Simulation summary

DFT (r2SCAN) run on CsNi3O6 in R-3 finished: atomic volume = 14.5 Å³/atom
DFT (PBE) run on tetragonal KAgSe in P4/nmm finished: atomic volume = 26.9 Å³/atom [measured: volume = 25.84 Å³/atom (diffraction)]
DFT (r2SCAN) run on CsRb3Cu2P2 in Pm finished: atomic volume = 30.2 Å³/atom
DFT (r2SCAN) run on KZn2PS in I4mm finished: atomic volume = 21.8 Å³/atom
r2SCAN+U run on triclinic LiCo2F8 in P-1 finished: atomic volume = 11.6 Å³/atom
PBE+U run on Sr2FeSiO6 in Fm-3m finished: atomic volume = 11.4 Å³/atom
DFT (r2SCAN) run on tetragonal LiLuCr2O8 in I-4 finished: atomic volume = 11.2 Å³/atom
DFT (r2SCAN) run on trigonal NaV2HO2 in P-3m1 finished: atomic volume = 8.8 Å³/atom
r2SCAN+rVV10 run on tetragonal MnFePt2 in P4/mmm finished: atomic volume = 14.1 Å³/atom
hybrid DFT (HSE06) run on monoclinic LiLuSe2 in P2/m finished: atomic volume = 22.2 Å³/atom
r2SCAN+U run on cubic LiBeCr4O8 in F-43m finished: atomic volume = 9.3 Å³/atom
DFT (PBE) run on LiMgCl3 in Cmc21 finished: atomic volume = 23.7 Å³/atom